ordered inverse spinel magnesium gallium oxide (No. 91), Zn_Ga defect, Wyckoff 4c, x = 0.25, y = 0.25, z = 0.38 by r²SCAN with HSE06 band edges (remark: further charges may be stable) → E(0/-) - E_VBM 1.46 eV, E_CBM - E(0/-) 3.29 eV
cubic potassium hexabromostannate(IV), (311)-oriented surface, top layer Br (out of KBr3), then KBr2 (out of KBr3) and Sn by r²SCAN+rVV10 → outward relaxation of surface Br atoms relative to the slab center -0.08 Å
Tl2HfSe3 (No. 11), Al_Hf defect, in the growth environment that most promotes this defect by r²SCAN+rVV10 with HSE06 band edges → defect formation energy with EF halfway between the VBM and CBM 0.16 eV
MgO (magnesium monoxide) (No. 225), N_O–B_Mg pair by HSE06 hybrid DFT (remark: B_Mg–N_O(+4) has rearranged away from the named sites; B_Mg–N_O(+4) may not be converged) → metastable E(4+/3+) - E_VBM 1.37 eV, metastable E_CBM - E(4+/3+) 5.17 eV
ZnFe2(AsO4)2(OH)2 (No. 14), (010)-oriented surface, top layer O, then FeAsO3H, from the bulk band edges by r²SCAN+U → ionization potential 8.37 eV
Ca5Si2O8(CO3) (No. 14), (100)-oriented surface, top layer half a plane of Ca, then O, O, O, Ca, SiO, SiO, Ca, O, O, O, 2 Ca and O, from the bulk band edges by r2SCAN meta-GGA → ionization potential 4.51 eV
LaAuBi2 (No. 129), (101)-oriented surface, top layer Bi, then AuBi by r²SCAN+rVV10 → WF 4.11 eV
Cu2WO4 (No. 2) by r2SCAN meta-GGA → volume per atom 12.5 Å3/atom [expt.: Cu2WO4 (P1): volume = 12.58 Å³/atom (diffraction)]